Simulation summary

MnNbZn6 (P4/mmm) was studied in DFT (PBEsol), where its density of states within about 0.2 eV of the Fermi energy equals 0.380 states/eV per atom, its spin polarization near the Fermi level equals -18.50 %, its Voigt–Reuss–Hill shear modulus equals 72.60 GPa, its modulus of elasticity (Hill average) equals 182.9 GPa, its elastic constant C11 equals 203.1 GPa and its elastic constant C12 equals 72.67 GPa.
Within HSE06@PBE, lithium hydride (LiH) (Fm-3m) is found to have a calculated lowest direct bandgap of 3.976 eV.
Fr2PtF5 (P4/mmm) was studied in r2SCAN meta-GGA, where its optical constant n at 193 nm equals 1.861 and its extinction coefficient κ (λ = 193 nm) equals 0.114.
Ru2Si (P-62m) was studied in TM, where its volume per atom equals 13.0 Å3/atom.
RuAl2 (I4/mmm) (-0.75% biaxial strain in the (100) plane) was studied in SCAN, where its volume per atom equals 13.4 Å3/atom.
Within HSE06 hybrid DFT, YAP (yttrium orthoaluminate) (biaxially strained by +0.5% in the (001) plane) is found to have an a of 5.355 angstrom, a lattice parameter b of 7.396 angstrom, a c-axis length of 5.147 angstrom, a density of 5.340 g/cm3, a nearest-neighbor distance averaged over all atoms of 1.973 angstrom and a shortest Al nearest-neighbour distance of 1.906 angstrom. As measured, YAlO3 (Pnma) has a = 5.32 Å (powder XRD, on the paper's own axes). As measured, unstrained YAlO3 (orthorhombic perovskite, Pnma) has a density of 5.35 g/cm³.
CaLaFe4Si4 (P4/mmm) (fixed CaLaFe4Ge4 cell) was studied in DFT (PBEsol), where its bulk elastic modulus equals 73 GPa.
Within HSE06+D3, tungsten hexachloride (WCl6) (R-3) (at p = 6 GPa) is found to have an a of 5.685 angstrom, a c-axis length of 15.71 angstrom, a density of 4.494 g/cm3, a nearest-neighbor distance averaged over all atoms of 2.260 angstrom, a shortest Cl nearest-neighbour distance of 2.260 angstrom and a maximum distance from Cl to its first-shell neighbors of 2.260 angstrom. Experiment gives WCl6 (rhombohedral, R-3) at ambient pressure a density of 3.52 g/cm³ (298 K). Experiment gives WCl6 (α, R-3) at ambient pressure a = 6.088, c = 16.68 Å.
Within r2SCAN+D3(BJ), LiAgAl2Se4 (I-4) is found to have a CBM effective mass of 0.22 m0.
Within SCAN+rVV10, gallium selenide (GaSe) (Fm-3m) is found to have a calculated band gap of 0.00 eV. In the lab, GaSe (layered) shows a band gap of 2.05 eV (300 K, direct).
LiSnH (P21/m) was studied in PET-OMat-S (machine-learned potential), where its bulk elastic modulus equals 20 GPa.
Within MACE-MPA-0 (machine-learned potential), SrMg2Ir4Si4 (I-42m) (at p = 7.5 GPa) is found to have a volume per atom of 17.3 Å3/atom.
Ga3Al2AsNP3 (C2221) (biaxially strained by +1.5% in the (001) plane) was studied in HSE06 hybrid DFT, where its calculated lowest direct bandgap equals 1.840 eV.
SrMgAg2In2 (P-3m1) was studied in WC, where its density of states within about 0.2 eV of the Fermi energy equals 0.427 states/eV per atom.
Gd3In5O12 (Ia-3d) was studied in PET-OMat-S (machine-learned potential), where its bulk elastic modulus equals 122 GPa.
CoGaAl (P42/mmc) (+3% uniaxial strain along [001], other dimensions held) was studied in TM, where its calculated band gap equals 0.00 eV.
C4H10Cl2N6O4Zn (P21/c) was studied in DFT (PBEsol) (remark: without LO-TO splitting), where its top zone-centre optical mode equals 3397 cm⁻¹.
Within PBEsol+U, LiLa2AgO2S2 (P-4m2) is found to have a CBM effective mass of 0.38 m0.
Au7Cu (I4/mmm) was studied in HISS, where its calculated band gap equals 0.00 eV.
Cr3W6Ta2 (C2/m) was studied in DFT (PBEsol), where its lowest optical-branch frequency at the BZ center (negative for an imaginary mode) equals 57.55 cm⁻¹.
Rh3Ni3Ru2Al8 (P4/mmm) (ordering with P4/mmm symmetry, 83% of pairs unlike) was studied in r2SCAN meta-GGA, where its volume per atom equals 12.7 Å3/atom.
ordered Sc0.5In0.5N (R-3m) (fixed YScN2 cell) was studied in r2SCAN meta-GGA, where its calculated lowest direct bandgap equals 2.271 eV.
Ta2Ag9Ni (I4/mmm) (ordering with I4/mmm symmetry, 56% of pairs unlike) was studied in r2SCAN meta-GGA, where its volume per atom equals 16.9 Å3/atom.
Within WC, NaInSe2 (I-42d) (remark: doubtful: it includes the strain energy of another functional's geometry) is found to have a formation energy of -0.77 eV atom⁻¹.
Within SevenNet-l3i5 (machine-learned potential), UWN4 (P4/mmm) (biaxially strained by +1.5% in the (001) plane) is found to have an energy relative to the unstrained structure of 8.118 meV/atom and an average of the two in-plane principal stresses (tension taken as positive) of 7.987 GPa.
Within BEEF-vdW, AgNaIn2Te4 (Amm2) is found to have a volume per atom of 38.0 Å3/atom.
Within AM05, ordered LaNiSn0.5Si0.5As (P4mm) is found to have a volume per atom of 20.8 Å3/atom.
Within DFT (PBEsol), IrSeBr (Pmmn) (remark: doubtful: it includes the strain energy of another functional's geometry) is found to have a formation energy of -0.30 eV atom⁻¹.
Sc2N3 (P-3m1) was studied in PET-OMat-S (machine-learned potential), where its elastic constant C11 equals 83.67 GPa, its elastic constant C12 equals 255.2 GPa, its elastic constant C13 equals 123.0 GPa, its elastic constant C33 equals 217.4 GPa and its elastic constant C44 equals -484.5 GPa.
Cs2RbRhO6 (Fm-3m) (+2% (001) biaxial strain, out-of-plane dimension fixed) was studied in r2SCAN meta-GGA, where its calculated band gap equals 0.00 eV.
BaCuZn2 (R3m) was studied in MACE-MPA-0 (machine-learned potential), where its volume per atom equals 24.3 Å3/atom.
Within HSE06 hybrid DFT, BaZrPbO5 (C2/c) (biaxially strained by -1% in the (100) plane) is found to have an a of 7.381 angstrom, a lattice parameter b of 9.901 angstrom, a c-axis length of 7.794 angstrom, a density of 6.504 g/cm3, a nearest-neighbor distance averaged over all atoms of 2.111 angstrom and a shortest Pb nearest-neighbour distance of 2.038 angstrom.